DFT results

Crystal	Symmetry	expt.	Method	Mean atomic volume [Å^3/atom]
B2 RuTi	Pm-3m, #221	volume 14.42 Å³/atom (diffraction)	optB86b-vdW	14
CN3NbW3	P3m1, #156	-	AM05	10
Cd3MgS2SeTe	Amm2, #38	-	HSE06	28
CuPtTi4	P4/mmm, #123	-	r2SCAN	16